With r2SCAN meta-GGA, we obtain for orthorhombic Ca₄Mn₅CuNi₂As₈ (Fmm2, no. 42) a total magnetic moment per atom of 1.00 Bohr magnetons per atom.
Calculations on a neutral arsenic antisite on the gallium site (As_Ga) (next to 4 Sb) in rhombohedral Ga₂Al₅As₂Sb₅ (R3m, no. 160) (periodic cell with 42 atoms) with DFT (PBEsol) (remark: doubtful: it relaxed to a cell whose proportions differ from the given one's by over 8%) yield a net spin magnetic moment per cell of 0.079 μB and a highest spin moment of any atom of 0.006 μB.
Calculations on hafnium incorporated on the titanium sublattice (Hf_Ti) (site 1 of 8) in monoclinic Ti₂Ta (P2₁/m, no. 11) (1 in every 32 substituted) with r2SCAN meta-GGA (remark: doubtful: the cells may differ in a second way, such as a distortion that only some of them made, so their differences needn't come from the stated change) yield a ΔE_sub of 0.06 eV.
With r2SCAN meta-GGA, we obtain for a neutral boron antisite on the cobalt site (B_Co) (3-fold site) in rhombohedral CeCo₁₂B₆ (R-3m, no. 166) (periodic cell with 38 atoms) (remark: doubtful) a N(E) within ~0.4 eV of E_F of 0.717 states/eV per atom, a spin polarisation in the vicinity of the Fermi level of -38.58 %, a net spin magnetic moment per cell of 15.58 μB and a highest spin moment of any atom of 1.473 μB.
Calculations on a slab cut parallel to the (010) plane of Cu₅Sb (slab thickness of about 8 Å) with HISS yield an E_vac − E_F of 4.44 eV.
Calculations on a neutral S vacancy (next to 1 Mo and 2 W) in W2TiMoS8 (Pmm2) (24-atom cell) with r2SCAN-L yield a N(E) within ~0.4 eV of E_F of 0.335 states/eV per atom.
With DFT (PBEsol), we obtain for the orthorhombic In₄GaAs₄Sb (100) surface (Imm2, no. 44) (8.6 Å thin film) a specific surface energy of 0.50 J/m^2.
With r2SCAN meta-GGA, we obtain for tetragonal TaW₅Pt₂ (P-4m2, no. 115) an E_f of -0.05 eV per atom.
Calculations on orthorhombic VMo₁₁ (Immm, no. 71) with DFT (PBEsol) (remark: without LO-TO splitting) yield a highest Γ-point phonon frequency of 270 cm-1.
With MACE-MPA-0+D3(BJ) (machine-learned potential), we obtain for monoclinic Sb₂Te₅ (C2/m, no. 12) (remark: doubtful: it relaxed to a cell whose proportions differ from the given one's by over 8%; without LO-TO splitting) a highest Γ-point phonon frequency of 152 cm-1.
With r2SCAN+SOC, we obtain for magnesium incorporated on the silver sublattice (Mg_Ag) in hexagonal Pt₃Ag (P-6m2, no. 187) (1 in every 9 substituted) (remark: doubtful: it includes the strain energy of another functional's geometry) a ΔE_sub of -1.62 eV.
With HSE06 hybrid DFT, we obtain for orthorhombic LiSrAs (Pnma, no. 62) a computed lowest direct band-gap energy E_dir of 1.718 eV.
Calculations on rhombohedral Na₃VO₃S (R3c, no. 161) with HSE06 hybrid DFT yield a computed widest gap in the density of states around E_F of 4.339 eV and a computed HOMO-LUMO gap of 4.339 eV.
Calculations on tetragonal Pd₅AgSi (P4/mmm, no. 123) with DFT (PBEsol) yield a N(E) within ~0.4 eV of E_F of 0.560 states/eV per atom.
Calculations on a neutral H interstitial in Mn2Rh6B (Fm-3m) (36-atom cell) with r2SCAN meta-GGA yield a largest host-atom relaxation distance of 0.080 angstrom.
With r2SCAN meta-GGA, we obtain for antimony incorporated on the germanium sublattice (Sb_Ge) (4-fold site) in orthorhombic Ba₂AuIn₄Ge₃ (C222, no. 21) (1 in every 9 substituted) a N(E) within ~0.4 eV of E_F of 0.367 states/eV per atom.
With HSE06 hybrid DFT, we obtain for chlorine incorporated on the phosphorus sublattice (Cl_P) (site 3 of 4) in monoclinic zinc diphosphide (1 in every 16 substituted) a computed widest gap in the density of states around E_F of 1.563 eV and a computed HOMO-LUMO gap of 1.563 eV. Experimentally, undoped ZnP2 (beta, monoclinic, P21/c) has a band gap of 1.6 eV (exciton optical spectroscopy).
With TM, we obtain for the tetragonal Hf₃Sb (110) surface (I-4, no. 82) (15.7 Å thin film) an E_vac − E_F of 3.63 eV.
With r2SCAN+rVV10, we obtain for monoclinic PdGeS₂Se (C2/m, no. 12) an effective mass of electrons of 0.40 mₑ.
With r2SCAN meta-GGA, we obtain for rhombohedral LaBiRu₂O₆ (R3, no. 146) a length of lattice vector a of 5.714 angstrom and a c-axis length of 13.09 angstrom.
With r2SCAN meta-GGA, we obtain for the triclinic CuPbAsO₄ (010) surface (P-1, no. 2) (11.4 Å thin film) an electron affinity (EA) of 3.36 eV.
Calculations on the tetragonal SnGe₂ (100) surface (I-4m2, no. 119) (H-passivated thin film, t = 8.4 Å) with DFT (PBEsol) yield an electron affinity (EA) of 3.97 eV.
Calculations on the neutral helium interstitial (Heᵢ) in trigonal BaInVF₆ (P3m1, no. 156) (periodic cell with 27 atoms) with r2SCAN+D3(BJ) yield a net spin magnetic moment per cell of 6 μB and a highest spin moment of any atom of 1.632 μB.
With DFT (PBEsol), we obtain for monoclinic Zr₂Ta₂WC₅ (C2/m, no. 12) a N(E) within ~0.4 eV of E_F of 0.282 states/eV per atom.
Calculations on trigonal Sr₂In (P31m, no. 157) with DFT (PBEsol) yield a N(E) within ~0.4 eV of E_F of 0.951 states/eV per atom.
With r2SCAN+D3(BJ)-ATM, we obtain for the (010) surface of Ba2SrWO6 (C2/m) (6.0 Å film) an electron affinity (EA) of 1.68 eV.
With r2SCAN meta-GGA, we obtain for the (110) surface of BaSr4Ca (P4/mmm) (6.7 Å film) (remark: doubtful: the cells may differ in a second way, such as a distortion that only some of them made, so their differences needn't come from the stated change) an avg. NN distance r_NN of 4.039 angstrom, a distance between the top and bottom atomic planes of the slab of 4.430 angstrom and a shortest interatomic distance of 3.941 angstrom.
Calculations on a slab cut parallel to the (11-20) plane of RbRuF₆ (rubidium hexafluororuthenate(V)) (slab thickness of about 8 Å) with HISS yield a total magnetic moment per atom of 0.38 Bohr magnetons per atom.
With r2SCAN meta-GGA, we obtain for the fluorite-type radium fluoride (110) surface (4.5 Å thin film) an ionization energy of 6.91 eV.
Calculations on the (110) surface of Y3RuNi2 (P4/mmm) (9.4 Å film) with DFT (PBEsol) yield an E_vac − E_F of 3.44 eV.
With r2SCAN meta-GGA, we obtain for cubic Na₃GaH₆ (Fm-3m, no. 225) a directionally averaged hole effective mass (harmonic mean) of 0.851 mₑ.
Calculations on hafnium incorporated on the tantalum sublattice (Hf_Ta) (site 2 of 2) in hexagonal CaTa₄O₁₁ (P6₃22, no. 182) (1 in every 8 substituted) with DFT-LDA (remark: doubtful: it includes the strain energy of another functional's geometry) yield a ΔE_sub of 1.20 eV.